Calculated properties

Compound  Space group  Case  Theory  Remark  Total (electronic + ionic) dielectric constant  lab value
wurtzite MgTe  P63mc  +4.5% shear strain between [11-20] and [1-100]  r2SCAN meta-GGA  -  7.3  unstrained MgTe (β, wurtzite, P63mc): static permittivity 6.1
SrSnSeO₆  P312  with the lattice vectors of CaSnSeO₆  DFT (PBEsol)  -  10.1  -
ordered In₀.₄Al₀.₆As₀.₆P₀.₄  R3m  +0.5% (0001) biaxial strain  r2SCAN meta-GGA  -  11.2  -
ZnWO4  P2/c  -  r2SCAN meta-GGA  -  17.8  static permittivity 15 (microwave permittivity)
Cs3La3S3Te2Se  Cm  -  r2SCAN meta-GGA  -  12.6  -
dilead trioxide  P2₁/c  uniaxially strained by +3% along [100], zero transverse strain  r2SCAN meta-GGA  -  27.2  unstrained Pb2O3 (P21/c): static permittivity 15 (powder, 300 K, dielectric measurement)
beta-YPS  C2/m  -1% (001) biaxial strain  r2SCAN meta-GGA  -  8.6  -
RbSrCO₃F  P6̄m2  +1% (101̄0) biaxial strain  r2SCAN+D3(BJ)-ATM  -  6.9  -
Zn₃TeS₂  I2₁2₁2₁  +3% (001) biaxial strain  r2SCAN meta-GGA  doubtful  17.3  -
aluminium orthovanadate  Fd3̄m  -  DFT (PBEsol)  -  10.4  -
BeCdZn₂S₄  R3m  -  DFT (PBEsol)  -  9.2  -
α-quartz GeO2  P3121  -  r2SCAN+D3(BJ)  -  6.0  GeO2 (P42/mnm): static permittivity 14.5 (single crystal, in the basal plane, infrared reflectance)
sodium tribromide  P1̄  -  DFT (PBEsol)  doubtful: it relaxed to a cell whose proportions differ from the given one's by over 8%  15.9  -
ordered MgBiS₂Br₀.₅Cl₀.₅  Cm  -  r2SCAN+D4  -  20.5  -
SrCu₂SiSe₂Te₂  C2  -  DFT (PBEsol)  doubtful  14.1  -
ScTl₂InCl₆  R3  uniaxially strained by +3% along [11̄00], zero transverse strain  DFT (PBEsol)  -  16.3  -
Ba₃Sn₂O₇  Cmmm  -1% (001) biaxial strain  DFT (PBEsol)  -  26.0  -
Ag₂GaScS₄  I4̄  -  DFT (PBEsol)  -  10.0  -
CaC₄S₄  I4₁/amd  -  r2SCAN+D3(BJ)  -  8.2  -
ordered In₁.₂₅Ga₀.₂₅Al₀.₅O₃  P1  -  r2SCAN meta-GGA  -  11.5  -
TlHF₂  R3̄m  -  DFT (PBEsol)  doubtful: two programs disagree under PBEsol  14.6  -
TaAsO₅  P4/n  -  DFT (PBEsol)  -  17.3  -
Na₂AgBr₃  I4/mmm  -  DFT (PBEsol)  -  10.3  -
beta-SbO2  C2/c  -  DFT (PBEsol)  -  21.6  SbO2 (Pna21): static permittivity 10.1 (at about 2 MHz)
Zn4InGaO7  P63/mmc  -1.2% biaxial strain in the (11-20) plane  r2SCAN meta-GGA  -  10.1  -
KTlO₂  P6₃/mmc  with the lattice vectors of KInO₂  DFT (PBEsol)  doubtful  11.3  -
Au₃NbSe₂Te₂  Cmm2  -  r2SCAN meta-GGA  -  9.5  -
PbGe₃Si₂N₈  R3̄m  -  DFT (PBEsol)  doubtful  18.4  -
ordered MgS₀.₂Se₀.₂Te₀.₆  R3m  -  DFT (PBEsol)  -  7.9  -
PbBiO₂F  P2₁/m  uniaxially strained by +1.5% along [001], zero transverse strain  r2SCAN meta-GGA  -  29.2  -
Cs3K2AuSb2  R-3m  +1.2% biaxial strain in the (0001) plane  r2SCAN meta-GGA  -  12.5  -
ordered Mg₀.₂Cd₀.₄Zn₀.₄Te  Imm2  -  DFT (PBEsol)  doubtful  10.9  -